lead metavanadate (PbV₂O₆) (P3̄1m) was studied in GGA-PBEsol, where its formation energy per atom equals -2.10 eV/atom. As measured, PbV2O6 (Pnma) has a formation enthalpy of -1842 kJ/mol (room-temperature solution calorimetry).
Sr₂BaBN₃ (P4/mmm) was studied in r²SCAN, where its formation energy per atom equals -1.05 eV/atom.
Within SCAN+rVV10, CdInPTe (R3m) is found to have a formation energy per atom of -0.31 eV/atom.
Within r²SCAN+D3(BJ), Sc₄Ga₃Si₅ (Cm) is found to have a formation energy per atom of -0.50 eV/atom.
AgCu₂SiS₄ (I4̄2m) was studied in HSE (remark: doubtful: it includes the strain energy of another functional's geometry), where its formation energy per atom equals -0.44 eV/atom.
Ba2AuAlO4 (P4/mmm) was studied in MACE-MPA-0 (machine-learned potential), where its formation energy per atom equals -2.38 eV/atom.
RbCdYBrCl₅ (P1) was studied in LAK (remark: doubtful: it includes the strain energy of another functional's geometry), where its formation energy per atom equals -2.19 eV/atom.
InAl₃Sb₂As₂ (P3m1) was studied in r²SCAN, where its formation energy per atom equals -0.34 eV/atom.
Within HSE, Pt3GeSi2 (C222) (remark: doubtful) is found to have a formation energy per atom of -0.44 eV/atom.
Fe₆Ir₂RhAu₃ (C2/m) was studied in HSE, where its formation energy per atom equals -0.18 eV/atom.
CdPbSe₂ (P4/mmm) was studied in SevenNet-0 (machine-learned potential), where its formation energy per atom equals -0.49 eV/atom.
Within r²SCAN, Ga₂Al₃O₈ (C2/m) is found to have a formation energy per atom of -2.61 eV/atom.
Pt2CuAl (Cmmm) was studied in HSE, where its formation energy per atom equals -0.81 eV/atom.
AgZn₂AlS₄ (I4̄2m) was studied in r²SCAN+D3(BJ), where its formation energy per atom equals -0.98 eV/atom.
Within DFT-LDA, La₂PtZn (Amm2) is found to have a formation energy per atom of -0.67 eV/atom.
Within rev-vdW-DF2, stannite Cu₂CdGeTe₄ is found to have a formation energy per atom of -0.13 eV/atom.
HfMo₃S₆Te₂ (P3m1) was studied in BEEF-vdW, where its formation energy per atom equals -0.80 eV/atom.
Within DFT-LDA, LaYIn₂Sc₄Te₄ (I4mm) is found to have a formation energy per atom of -0.74 eV/atom.
BaCdPb (P6₃/mmc) was studied in WC (remark: doubtful: it relaxed to a cell whose proportions differ from the given one's by over 8%), where its formation energy per atom equals -0.50 eV/atom.
Within WC, Sr₂CdAu (Amm2) is found to have a formation energy per atom of -0.55 eV/atom.
NaHgPS₄ (I4̄) was studied in DFT-LDA, where its formation energy per atom equals -0.53 eV/atom.
Na₂LiTlI₄ (Cmmm) was studied in r²SCAN, where its formation energy per atom equals -1.37 eV/atom.
InGaBi₂ (I4̄2d) was studied in PET-MAD-S 1.6 (machine-learned potential), where its formation energy per atom equals -0.06 eV/atom.
Zr₃RhGa₃Ge₂ (P6̄2m) was studied in PET-MAD-S 1.6 (machine-learned potential), where its formation energy per atom equals -0.73 eV/atom.
SrCa₂As₂ (P3̄m1) was studied in PET-OMat-S (machine-learned potential), where its formation energy per atom equals -1.17 eV/atom.
WReS₄ (P6̄m2) was studied in RPA@r²SCAN, where its formation energy per atom equals -0.68 eV/atom.
Within WC, Ba₂ScBiO₆ (R3̄) (remark: doubtful: it includes the strain energy of another functional's geometry) is found to have a formation energy per atom of -2.52 eV/atom.
Within PET-OMat-S (machine-learned potential), Y₆SnGeC₂ (Fm3̄m) is found to have a formation energy per atom of -0.65 eV/atom.
Fr₂Se₂S (Cmc2₁) was studied in rMS-RPBEl (remark: doubtful: it relaxed to a cell whose proportions differ from the given one's by over 8%), where its formation energy per atom equals -0.76 eV/atom.
MgZnCdSe₃ (P1) was studied in DFT-LDA, where its formation energy per atom equals -0.79 eV/atom.
Within SOGGA, PbMg4S3Se2 (C2/m) is found to have a formation energy per atom of -1.14 eV/atom.
Be₃ZnSe₃Te (Pm) was studied in HSE, where its formation energy per atom equals -0.73 eV/atom.